{"formula": "diamond (C)", "case": "-2% biaxial strain in the (001) plane", "xc": "PET-OMAD-S+D3(BJ) (machine-learned potential)", "volume [A^3/atom]": 5, "expt.": "unstrained C (Fd-3m): volume 5.67 Å³/atom (diffraction)"}
{"formula": "zinc blende InP", "case": "+0.75% biaxial strain in the (001) plane", "xc": "GFN1-xTB (tight binding)", "volume [A^3/atom]": 27, "expt.": "unstrained InP (F-43m): volume 25.41 Å³/atom (diffraction)"}
{"formula": "L10 NiCu", "sg": "P4/mmm", "xc": "EAM (force field)", "volume [A^3/atom]": 11}
{"formula": "CsAu", "sg": "Pm-3m", "case": "-3.6% uniaxial strain along [001]", "xc": "PBEsol", "volume [A^3/atom]": 36, "expt.": "unstrained CsAu (Pm-3m): volume 38.71 Å³/atom (diffraction)"}
{"formula": "hexagonal close-packed Mg", "xc": "r2SCAN", "volume [A^3/atom]": 23, "expt.": "volume 23.79 Å³/atom (diffraction)"}
{"formula": "In₃P₂N", "sg": "I4̄m2", "xc": "LDA", "volume [A^3/atom]": 21}
{"formula": "Ba", "sg": "Im3̄m", "case": "+1.2% uniaxial strain along [111]", "xc": "PET-MAD-S 1.6 (machine-learned potential)", "volume [A^3/atom]": 64, "expt.": "unstrained Ba (Im-3m): volume 63.44 Å³/atom (300 K, diffraction)"}
{"formula": "B1 CdO", "case": "at 4 GPa", "xc": "PBE", "volume [A^3/atom]": 13, "expt.": "CdO (Fm-3m) at ambient pressure: volume 12.94 Å³/atom (diffraction)"}
{"formula": "BaGe", "sg": "Cmcm", "xc": "PBEsol", "volume [A^3/atom]": 32, "expt.": "volume 32.45 Å³/atom (diffraction)"}
{"formula": "KN3", "sg": "R-3m", "xc": "PBEsol", "volume [A^3/atom]": 20, "expt.": "KN3 (I4/mcm): volume 16.62 Å³/atom (diffraction)"}
{"formula": "BaSn", "sg": "Cmcm", "xc": "PBE+D3", "volume [A^3/atom]": 39, "expt.": "volume 38.53 Å³/atom (diffraction)"}
{"formula": "wurtzite ZnO", "sg": "P63mc", "case": "+0.5% biaxial strain in the (0001) plane", "xc": "PET-MAD-S 1.6 (machine-learned potential)", "volume [A^3/atom]": 12, "expt.": "unstrained ZnO (P63mc): volume 11.80 Å³/atom (diffraction)"}